Computed values

At the HSE06 level, tetragonal La3AuGa2 (space group P4/mmm) (-2.25% biaxial strain parallel to (001), zero out-of-plane strain) shows a min. optical phonon freq. at Γ (imag. as negative) of 49.16 1/cm.
At the PET-OMat-S (machine-learned potential) level, orthorhombic CoPtFe (space group Imm2) shows a cell volume per atom of 12 Å3/atom.
At the PET-MAD-S 1.6 (machine-learned potential) level, monoclinic YScW10 (space group C2/m) shows a K0 of 206 GPa.
According to RPA@r²SCAN, orthorhombic BaS2 (space group Immm) has a formation enthalpy of -1.8 eV/atom.
According to BEEF-vdW, Mg3In2O6 (space group R3m) (remark: doubtful) has a hole effective mass mh* harmonically averaged over directions of 2.704 m_0.
At the SCAN+rVV10 level, orthorhombic HgSiTe (space group Pmn2_1) shows a cell volume per atom of 26 Å3/atom.
According to r2SCAN, alpha-Bi2O3 (space group P21/c) has a cell volume per atom of 17 Å3/atom. Measurements on Bi2O3 (P21/c) find a volume of 16.51 Å³/atom (diffraction).
At the MS1 level, Ti2MoGa (space group P4/mmm) shows a formation enthalpy of -0.4 eV/atom.